{"formula": "monoclinic SnHgNa2SSe3", "sg": "No. 8", "xc": "DFT (PBEsol)", "cell volume per atom [Å^3/atom]": 29.4}
{"formula": "trigonal CdMg5Se6", "sg": "No. 157", "xc": "PET-OMAD-S (machine-learned potential)", "cell volume per atom [Å^3/atom]": 26.5}
{"formula": "Ba2AgCuTe2F2", "sg": "P-4m2", "xc": "DFT (LDA)", "cell volume per atom [Å^3/atom]": 22.2}
{"formula": "orthorhombic Nb2Ta2AsN3", "sg": "No. 25", "xc": "MACE-MPA-0 (machine-learned potential)", "remark": "doubtful: it relaxed to a cell whose proportions differ from the given one's by over 8%", "cell volume per atom [Å^3/atom]": 12.7}
{"formula": "trigonal Sn3Ge2Si", "sg": "No. 156", "xc": "PET-OMat-S (machine-learned potential)", "cell volume per atom [Å^3/atom]": 29.3}
{"formula": "orthorhombic SnAgBa", "sg": "No. 44", "xc": "DFT (PBEsol)", "cell volume per atom [Å^3/atom]": 28.6}
{"formula": "Al4P3As", "sg": "R3m", "xc": "GFN1-xTB (tight binding)", "cell volume per atom [Å^3/atom]": 21.5}
{"formula": "tetragonal Sn2PtCaSi", "sg": "No. 107", "xc": "PET-OMat-S (machine-learned potential)", "cell volume per atom [Å^3/atom]": 23.2}
{"formula": "tetragonal NiRhNb", "sg": "No. 107", "xc": "PET-OMat-S (machine-learned potential)", "cell volume per atom [Å^3/atom]": 14.5}
{"formula": "orthorhombic GaAl3N2As2", "sg": "No. 35", "xc": "DFT (PBEsol)", "cell volume per atom [Å^3/atom]": 15.8}
{"formula": "zincblende MgTe", "xc": "DFT (r2SCAN)", "cell volume per atom [Å^3/atom]": 33.7, "experimental value": "MgTe (P63mc): volume 32.42 Å³/atom (diffraction)"}
{"formula": "monoclinic AlInSe3", "sg": "No. 12", "case": "at a pressure of 1.5 GPa", "xc": "SevenNet-l3i5+D3(BJ) (machine-learned potential)", "cell volume per atom [Å^3/atom]": 24.4}
{"formula": "triclinic Sn2HgMgAs3P", "sg": "No. 1", "case": "(001) plane strained biaxially by +2.25%", "xc": "DFT (LDA)", "cell volume per atom [Å^3/atom]": 26.7}
{"formula": "tetragonal BiAgSr", "sg": "No. 109", "xc": "PET-OMat-S (machine-learned potential)", "cell volume per atom [Å^3/atom]": 32.4, "experimental value": "BiAgSr (P63/mmc): volume 29.10 Å³/atom (diffraction)"}
{"formula": "trigonal Pd2LaCaAs2", "sg": "No. 164", "xc": "r2SCAN-L", "cell volume per atom [Å^3/atom]": 22.0}
{"formula": "tetragonal ZnAgCu2", "sg": "No. 123", "xc": "BLYP", "cell volume per atom [Å^3/atom]": 14.6}
{"formula": "tetragonal MnCuGdGe2", "sg": "No. 119", "case": "(100) plane strained biaxially by -1.2%", "xc": "DFT (PBEsol)", "cell volume per atom [Å^3/atom]": 16.6}
{"formula": "rhombohedral Zn3Ca2STe4", "sg": "No. 160", "xc": "DFT (PBEsol)", "cell volume per atom [Å^3/atom]": 30.8}
{"formula": "tetragonal CuIr2Pt", "sg": "No. 123", "xc": "DFT (LDA)", "cell volume per atom [Å^3/atom]": 13.4}
{"formula": "antiperovskite SnCa3O", "sg": "No. 221", "case": "(110) plane strained biaxially by +2.25%", "xc": "DFT (r2SCAN)", "cell volume per atom [Å^3/atom]": 23.2, "experimental value": "unstrained SnCa3O (Pm-3m): volume 22.59 Å³/atom (diffraction)"}
{"formula": "rock-salt InAs", "sg": "Fm-3m", "case": "-1% biaxial strain in the (001) plane", "xc": "GFN1-xTB (tight binding)", "cell volume per atom [Å^3/atom]": 19.1, "experimental value": "unstrained InAs (F-43m): volume 27.79 Å³/atom (diffraction)"}
{"formula": "tetragonal Mo2SrBaO8", "sg": "No. 119", "xc": "WC", "cell volume per atom [Å^3/atom]": 17.9}
{"formula": "TiRuPtAl", "sg": "P4mm", "xc": "vdW-DF-cx", "cell volume per atom [Å^3/atom]": 14.5}
{"formula": "tetragonal AlGa2Ir3", "sg": "No. 123", "xc": "DFT (LDA)", "cell volume per atom [Å^3/atom]": 13.5}
{"formula": "cubic GaPd", "sg": "No. 221", "xc": "DFT (r2SCAN)", "cell volume per atom [Å^3/atom]": 14.6, "experimental value": "GaPd (P213): volume 14.68 Å³/atom (295 K, diffraction)"}
{"formula": "cubic CuZn2As", "sg": "No. 225", "xc": "SCAN", "cell volume per atom [Å^3/atom]": 14.9}
{"formula": "hexagonal ZnMgO2", "sg": "No. 187", "case": "(10-10) plane strained biaxially by +1%", "xc": "DFT (LDA)", "cell volume per atom [Å^3/atom]": 10.9}
{"formula": "tetragonal Pd7V", "sg": "No. 139", "case": "[110] axis strained uniaxially by -1%", "xc": "DFT (r2SCAN)", "cell volume per atom [Å^3/atom]": 14.6}
{"formula": "tetragonal GaNa2LuS4", "sg": "No. 82", "xc": "hybrid DFT (HSE06)", "cell volume per atom [Å^3/atom]": 26.2}
{"formula": "tetragonal AlBP2", "sg": "No. 115", "case": "(001) plane strained biaxially by -0.5%", "xc": "MS2", "cell volume per atom [Å^3/atom]": 15.6}
{"formula": "cubic Mg2Si", "sg": "No. 225", "case": "(110) plane strained biaxially by +1%", "xc": "WC", "cell volume per atom [Å^3/atom]": 21.5, "experimental value": "unstrained Mg2Si (Fm-3m): volume 21.34 Å³/atom (diffraction)"}
{"formula": "orthorhombic SiS2", "sg": "No. 72", "case": "[100] axis strained uniaxially by -1.5%", "xc": "PET-OMat-S+D3(BJ) (machine-learned potential)", "cell volume per atom [Å^3/atom]": 23.6, "experimental value": "unstrained SiS2 (Ibam): volume 24.65 Å³/atom (diffraction)"}